We ran HSE06 on the (0001) surface of Pt3In (P63/mmc) (6.9 Å film) (remark: doubtful) and found that its D(E) averaged from about 0.2 eV below to about 0.2 eV above E_F is 0.593 states/eV per atom.

When SrRh2Sn2 (P4/nmm) is calculated with LDA, the D(E) averaged from about 0.2 eV below to about 0.2 eV above E_F is 0.579 states/eV per atom.

We ran MS-PBEl on monoclinic ReMo2S5Te (Cm) and found that its D(E) averaged from about 0.4 eV below to about 0.4 eV above E_F is 0.328 states/eV per atom.

When a 2D sheet of monoclinic MoWS2Te2 (Pm) (3-layer-thick film) is calculated with r²SCAN+rVV10 (remark: doubtful), the IP is 5.11 eV.

When tetragonal CoIrW2 (P4/mmm) is calculated with r2SCAN, the D(E) averaged from about 0.4 eV below to about 0.4 eV above E_F is 0.521 states/eV per atom.

We ran PET-MAD-S 1.6 (machine-learned potential) on Rh3Ti (Pmmn) and found that its cell volume per atom is 14.1 Å^3/atom. When Rh3Ti (Pm-3m) is measured, the volume is 13.96 Å³/atom (diffraction).

When an orthorhombic PtMg2Sr(001) slab (Cmcm) (film thickness 4.1 Å) is calculated with v2-sregTM, the D(E) averaged from about 0.2 eV below to about 0.2 eV above E_F is 0.469 states/eV per atom.

We ran r2SCAN on CaF2-type UN2 and found that its cell volume per atom is 12.2 Å^3/atom. As measured, it has a volume of 12.40 Å³/atom (diffraction).